crystal  symmetry  case  expt.  functional  remark  result
NiAs-type barium oxide  -  -  BaO (phase not stated): electron mass 0.59 m_e (600 K, Hall mobility)  r²SCAN, without spin-orbit coupling, over all directions  -  electron effective mass 0.58 electron masses
YB3C3  Cmme  -  -  r²SCAN  -  volume 10.6 Å³ per atom
Cl2S3Si2  C2/m  -  -  optB86b-vdW  -  barrier to sliding 0.80 meV/Å²; barrier to sliding, at the harder gap if there are two 1.18 meV/Å²
Ca7Cu8MgO16  P-4m2  -  -  HSE06  -  magnetic moment 0.00 μB per atom
CoFe4Ga2  R-3m  (01-18) surface plane  -  r²SCAN  -  surface energy 1.86 J/m²
AuK3  C2/m  -  -  r²SCAN+rVV10  -  volume 46.2 Å³ per atom
CsO2Sc  P63/mmc  -  -  r²SCAN+rVV10  -  density 5.47 g/cm³; energy above competing phases 77 meV/atom; cohesive energy 5.56 eV/atom
Ag12GaPd12Sr12Zn8  Pm-3m  -  -  r²SCAN  -  magnetic moment 0.00 μB per atom
BeO2Zn  Pmc21  -  -  DD-RSH-CAM with spin-orbit coupling  -  computed excess of the least direct gap over the band gap by DD-RSH-CAM 0.00 eV
AlLa3O6  Pnma  (121) surface plane  -  r²SCAN  -  surface energy 0.85 J/m²
ordered Cd0.75Zn0.25Te  I-42m  (102) surface plane  -  r²SCAN+rVV10  -  ionization energy 5.49 eV
AlCuTm2  P4/mmm  -  -  r²SCAN  -  bulk modulus 76 GPa
CaMn2P2  P-3m1  (10-11) surface plane  -  r²SCAN  -  surface energy 0.76 J/m²
AlGa2S4  P-3m1  (0001) surface plane  -  band alignment in G0W0 (on r²SCAN's bands)  -  ionisation energy by G0W0 8.65 eV; electron affinity by G0W0 at the most stable face 5.67 eV
magnesium tantalate (MgTa2O6)  P321  -  MgTa2O6 (P42/mnm): volume 11.38 Å³/atom (diffraction)  r²SCAN  -  volume 11.5 Å³ per atom
anti-CdCl2-type Cs2O  R-3m  -  band gap 2.0 eV (n-type)  evGW0  -  computed band gap 2.78 eV
Ti16Ru15Cu  Fm-3m  -  -  r²SCAN  -  volume 14.4 Å³ per atom
Fe7Pd3  C2/m  -  -  r²SCAN  -  energy above competing phases 32 meV/atom; states at Fermi level 0.67 per eV per atom
O4OsSb  C2/c  -  -  r²SCAN  -  bulk modulus 116 GPa
CsIrO8S2  C2/m  -  -  HSE06  -  volume 15.4 Å³ per atom
Al7As16Ga8Pb  Fmm2  (100) surface plane  -  r²SCAN  may be polar  surface energy 0.66 J/m²
OsSbTe  P21/c  (100) surface plane  -  the study of a molecule's splitting in DFT (r²SCAN, on a path from the gas that only a learned potential relaxed)  on (100)  barrier to splitting gaseous H2 in r2SCAN 0 eV
Sc5GeTe4  I4/m  -  -  r²SCAN+rVV10  -  volume 24.4 Å³ per atom
W2Re3O2N8H5  P1  -  -  r²SCAN+rVV10  -  formation energy -0.65 eV per atom
CsLiS4W  I-4  -  -  HSE06+D3  -  magnetic moment 0.00 μB per atom
Ba2O  P4/nmm  (111) surface  -  r²SCAN+rVV10  -  surface energy 0.41 J/m²
AgGeHgLiSe4  I-4  -  -  r²SCAN+rVV10  -  density 5.82 g/cm³; energy above competing phases 12 meV/atom; cohesive energy 3.03 eV/atom
AgCFeO6Se  R3  -  -  r²SCAN+U  -  volume 11.9 Å³ per atom
BaLa2O4  Fd-3m  -  -  HSE06  -  computed band gap 4.87 eV
MgSb2  Immm  -  -  r²SCAN+rVV10  -  volume 25.9 Å³ per atom
BBe2N4P  C2221  -  -  r²SCAN  -  shear modulus 198 GPa; Young's modulus 472 GPa
Hf3TaC4  Pm-3m  (100) surface, slab: large  -  r²SCAN  -  adsorption energy of H by r2SCAN -0.23 eV